Calculated properties

[PBEsol] ZnPdZrMg (space group F-43m) (remark: without LO-TO splitting): ω_max(Γ) = 263 cm-1
[PBEsol] ZrZn6O8 (space group Fm-3m) (remark: without LO-TO splitting): ω_max(Γ) = 622 cm-1
[EAM (force field)] Ag10PtAu (space group Fmmm) (remark: without LO-TO splitting): ω_max(Γ) = 182 cm-1
[r2SCAN] Cu2Sn3Al (space group Fmm2), -3.6% uniaxial strain along [010], other dimensions held (remark: without LO-TO splitting): ω_max(Γ) = 207 cm-1
[PET-OMat-S (machine-learned potential)] ordered Cd0.25Zn0.75Se (space group R3m) (remark: without LO-TO splitting): ω_max(Γ) = 224 cm-1
[PBEsol] KNaZn2As2 (space group P-3m1) (remark: without LO-TO splitting): ω_max(Γ) = 249 cm-1
[r2SCAN] Ga2In2AsSb3 (space group Pmm2), +2% biaxial strain in the (100) plane, other dimensions held (remark: without LO-TO splitting): ω_max(Γ) = 216 cm-1
[PET-OMat-S (machine-learned potential)] HfGeS2 (space group R-3m), on the lattice of HfSnS2 (remark: without LO-TO splitting): ω_max(Γ) = 328 cm-1
[PBEsol] Hg4Pb2Se3S3 (space group P1) (remark: doubtful: it relaxed to a cell whose proportions differ from the given one's by over 8%; without LO-TO splitting): ω_max(Γ) = 270 cm-1
[HISS] AgIrS2 (space group P-3m1) (remark: without LO-TO splitting): ω_max(Γ) = 351 cm-1
[SevenNet-0 (machine-learned potential)] Ni2LiSb (space group Fm-3m) (remark: without LO-TO splitting): ω_max(Γ) = 358 cm-1
[HSE06] AlZr2 (space group I4/mcm) (remark: without LO-TO splitting): ω_max(Γ) = 363 cm-1
[PBEsol] SnTe3 (space group P4/mmm) (remark: without LO-TO splitting): ω_max(Γ) = 148 cm-1
[PBEsol] Mg3HgTe4 (space group Pm), on the lattice of Cd3HgTe4 (remark: without LO-TO splitting): ω_max(Γ) = 258 cm-1
[GFN1-xTB (tight binding)] beta-GaN, at 12 GPa (remark: without LO-TO splitting): ω_max(Γ) = 477 cm-1 [experiment: GaN (F-43m) at ambient pressure: highest zone-centre phonon = 552 cm⁻¹]
[r2SCAN] Ga2AlP2Sb (space group Cm), -1% biaxial strain in the (100) plane (remark: without LO-TO splitting): ω_max(Γ) = 435 cm-1
[r2SCAN] CdTl2F4 (space group I4/mmm) (remark: without LO-TO splitting): ω_max(Γ) = 430 cm-1
[LDA] SnInCu (space group P4_2/mmc) (remark: without LO-TO splitting): ω_max(Γ) = 188 cm-1
[HSE06] Zn3Au2Pt (space group P4/mmm), on the lattice of NiAu2Zn3 (remark: without LO-TO splitting): ω_max(Γ) = 200 cm-1
[PBEsol] SrMgS4 (space group I222) (remark: without LO-TO splitting): ω_max(Γ) = 454 cm-1
[PBEsol] CdAg2I4 (space group I-42m) (remark: without LO-TO splitting): ω_max(Γ) = 144 cm-1
[EAM (force field)] AgAu2Cu2 (space group C2/c), +1.5% biaxial strain in the (001) plane, other dimensions held (remark: without LO-TO splitting): ω_max(Γ) = 188 cm-1
[PBEsol] Al5In2As6Sb (space group R3m) (remark: without LO-TO splitting): ω_max(Γ) = 362 cm-1
[r2SCAN] orthorhombic PtSi, +4.5% shear strain between [010] and [100] (remark: without LO-TO splitting): ω_max(Γ) = 412 cm-1
[MACE-MPA-0+D3(BJ) (machine-learned potential)] IrLa6O12 (space group R-3) (remark: without LO-TO splitting): ω_max(Γ) = 585 cm-1
[PET-OMAD-S (machine-learned potential)] SnZnAu2SeTe3 (space group Cm) (remark: without LO-TO splitting): ω_max(Γ) = 187 cm-1
[LDA] alpha-Co (space group P6_3/mmc) (remark: without LO-TO splitting): ω_max(Γ) = 276 cm-1
[PET-OMAD-S (machine-learned potential)] InZn2Ca (space group P4/mmm), on the lattice of CaAu2In (remark: without LO-TO splitting): ω_max(Γ) = 207 cm-1
[r2SCAN+D3(BJ)-ATM] Sr2AlNbO6 (space group Fm-3m) (remark: without LO-TO splitting): ω_max(Γ) = 856 cm-1
[HSE06] ordered Si0.5Sn0.25Ge0.25 (space group Cc), +1% uniaxial strain along [001] (remark: without LO-TO splitting): ω_max(Γ) = 486 cm-1
[r2SCAN] NbFeO4 (space group Pnc2), on the lattice of ScNbO4 (remark: without LO-TO splitting): ω_max(Γ) = 786 cm-1 [experiment: unstrained NbFeO4 (monoclinic, P2/c): highest zone-centre phonon = 818 cm⁻¹ (Ag, highest Raman-active mode, Raman spectroscopy)]
[PBEsol] In4AlP4As (space group I-4m2) (remark: without LO-TO splitting): ω_max(Γ) = 400 cm-1